Calculated properties

## Zn-Al compound Zn3Al [Pm-3m]
DFT-r2SCAN results
mean atomic volume: 14.9 Å3/atom

## Cs4Na2Li2TeSe3 [Fmm2]
PET-OMat-S (machine-learned potential) results
mean atomic volume: 34.3 Å3/atom

## Ca2PtN2 [I4/mmm]
DFT (LDA) results
mean atomic volume: 15.0 Å3/atom

## SrAgPdSi2 (strontium silver palladium silicide) [I-4m2]
SevenNet-l3i5 (machine-learned potential) results
mean atomic volume: 19.5 Å3/atom

## Ga3PAs2 [Imm2]
DFT-r2SCAN results
mean atomic volume: 21.9 Å3/atom

## Mo-Ta-W compound MoTaW4 [Cmmm]
DFT-r2SCAN results
mean atomic volume: 16.1 Å3/atom

## BaZnAsH [P3m1]
MACE-MPA-0+D3(BJ) (machine-learned potential) results
mean atomic volume: 20.3 Å3/atom

## MoSe3 [Imma]
DFT-HSE06 results
mean atomic volume: 22.4 Å3/atom

## Y4Ga2O [I4/mmm]
DFT-r2SCAN results
mean atomic volume: 23.1 Å3/atom

## Hf-V-Pt compound HfV3Pt4 [I4mm]
PET-OMAD-S (machine-learned potential) results
mean atomic volume: 15.1 Å3/atom

## Sc2PN [R-3m]
DFT-PBEsol results
mean atomic volume: 14.3 Å3/atom

## inverse perovskite La3InO, +1.5% uniaxial strain along [110]
SevenNet-l3i5 (machine-learned potential) results
mean atomic volume: 26.9 Å3/atom

## Na2TlPSe4 [I-42m], at 4 GPa
AM05 results
mean atomic volume: 24.7 Å3/atom

## RbSc2F7 (rubidium scandium fluoride) [Cmmm]
MS0 results
mean atomic volume: 14.6 Å3/atom

## ZrNi2Si2 (zirconium nickel silicide) [I4/mmm], at 2.5 GPa
DFT (LDA) results
mean atomic volume: 12.9 Å3/atom
experiment: ZrNi2Si2 (I4/mmm) at ambient pressure: volume 13.61 Å³/atom (diffraction)

## WO3 (tungsten oxide) [Pnma]
DFT-PBEsol results
mean atomic volume: 13.4 Å3/atom
experiment: WO3 (P21/c): volume 13.24 Å³/atom (diffraction)